cubic KNaVF6 (F-43m, No. 216) by PBEsol → net magnetization 0.11 μB/atom
B20 MnSi, uniaxial strain ε = +0.8% along [111] by PBE → net magnetization 0.45 μB/atom [observed: unstrained MnSi (cubic B20, P213): saturation moment per atom 0.2 μB (single crystal, SQUID magnetometry)]
orthorhombic Nd2MnO4 (Fmmm, No. 69), in the Nd2CoO4 lattice by PBEsol → net magnetization 0.00 μB/atom
tetragonal FeCo2Ni2 (I4/mmm, No. 139) by WC → net magnetization 1.46 μB/atom
L12 CoNi3 by PBEsol → net magnetization 0.90 μB/atom [observed: Co0.25Ni0.75 (alloy, Fm-3m): saturation moment per atom 0.89 μB]
cubic Cs2MnF6 (Fm-3m, No. 225) by PBE0 → net magnetization 0.33 μB/atom
monoclinic ordered Mg0.75Cd0.25NiO2 (Pm, No. 6), in the Mg3CdZn4O8 lattice by PBE → net magnetization 0.50 μB/atom
tetragonal CrNbF6 (I4/mmm, No. 139), (001) plane strained biaxially by +3% by PBE+U → net magnetization 0.38 μB/atom
monoclinic CoNi3Ag2Sn2 (Pm, No. 6) by PBEsol → net magnetization 0.20 μB/atom
tetragonal CrZrHfN3 (I4mm, No. 107) by BLYP → net magnetization 0.46 μB/atom
VAlO3 (R-3), -3% biaxial strain in the (0001) plane by PBE → net magnetization 0.40 μB/atom
cubic MgNiCr4O8 (F-43m, No. 216) by BLYP → net magnetization 0.94 μB/atom
tetragonal NiMn (P4/mmm, No. 123), uniaxial strain ε = +0.75% along [001] by PBEsol → net magnetization 0.00 μB/atom
Mg2Gd2AlSi4 (Cmce) by PBE+U → net magnetization 1.58 μB/atom
hexagonal ordered FeSe0.5Te0.5 (P-6m2, No. 187), uniaxial strain ε = +3% along [1-100] by PBE → net magnetization 0.88 μB/atom
monoclinic Hf3Nb2Cr3N8 (Pm, No. 6) by PBE → net magnetization 0.42 μB/atom
Fe2PtNi9 (P4/mmm), +3% biaxial strain in the (001) plane, other dimensions held by PBEsol → net magnetization 0.96 μB/atom
monoclinic CuZn3O4 (C2/m, No. 12) by PBE → net magnetization 0.12 μB/atom
CrHf4NbN6 (P-3m1), +2.4% uniaxial strain along [0001], other dimensions held by PBEsol → net magnetization 0.16 μB/atom
tetragonal Ni6CuAl (P4/mmm, No. 123), shear strain of +5.4% between the [001] and [110] directions by PBEsol → net magnetization 0.25 μB/atom
orthorhombic Ca4Mn4P3 (Cmcm, No. 63) by PBE → net magnetization 0.00 μB/atom
VO2(B), (001) plane strained biaxially by +0.8% by PBE → net magnetization 0.33 μB/atom
hexagonal Co3Pd (P-6m2, No. 187) by LDA → net magnetization 1.29 μB/atom
monoclinic Cr4Pb2O9F2 (C2/m, No. 12) by r2SCAN → net magnetization 0.47 μB/atom
tetragonal Fe2As (P4/nmm, No. 129) by PBE → net magnetization 1.10 μB/atom
orthorhombic Ba4AlFeNb2O12 (Amm2, No. 38), uniaxial strain ε = +3% along [010] by vdW-DF-cx → net magnetization 0.25 μB/atom
monoclinic YCr2SbO6 (C2/c, No. 15) by PBE+U → net magnetization 0.00 μB/atom
normal spinel CuGa2O4 by PBEsol → net magnetization 0.14 μB/atom
NbMoV2O8 (Pmmm) by PBE → net magnetization 0.33 μB/atom
L11 NiCu, (0001) plane strained biaxially by +2% by WC (remark: doubtful) → net magnetization 0.00 μB/atom
tetragonal ScCuMn2S4 (P4/mmm, No. 123) by PBEsol → net magnetization 0.32 μB/atom
Cu5NiO4 (Pmn21) by r2SCAN → net magnetization 0.30 μB/atom